Experiment gives Fe (Im-3m) a volume of 11.77 Å³/atom (300 K, diffraction). PBEsol predicts that hcp elemental iron has a volume per atom of 10 Å3/atom.
PBE gives LuYO3 (P-3m1) a volume per atom of 13 Å3/atom.
PBE+D3(BJ) gives YLaC2I2 (Cm) (+3.6% (001) biaxial strain) a volume per atom of 27 Å3/atom.
In experiments on OsS2 (Pa-3), the volume is 14.79 Å³/atom (diffraction). PBEsol predicts that pyrite-type osmium(IV) sulfide (Pa-3) has a volume per atom of 15 Å3/atom.
Measurements on ZnSiO3 (C2/c) find a volume of 11.05 Å³/atom (diffraction). PET-OMat-S (machine-learned potential) gives zinc metasilicate ilmenite a volume per atom of 9 Å3/atom.
PBEsol gives hafnium zirconate (P21) a volume per atom of 12 Å3/atom.
PBEsol predicts that Be12Ta (I4/mmm) has a volume per atom of 9 Å3/atom.
Experiment gives SnAgLi2 (Fm-3m) a volume of 17.68 Å³/atom (diffraction). rVV10 gives SnAgLi2 (Fm-3m) a volume per atom of 18 Å3/atom.
GFN1-xTB (tight binding) gives AlIn2P3 (P3m1) ([0001] axis strained uniaxially by -1.6%) a volume per atom of 24 Å3/atom.
When unstrained SnPd (Pnma) is measured, the volume is 18.74 Å³/atom (diffraction). MACE-MPA-0 (machine-learned potential) predicts that MnP-type SnPd (-0.5% (010) biaxial strain) has a volume per atom of 20 Å3/atom.
PBEsol gives In2Ca2O5 (I4/mmm) a volume per atom of 15 Å3/atom.
PET-OMat-S (machine-learned potential) predicts that Sn5ZnSSe5 (Pm) has a volume per atom of 29 Å3/atom.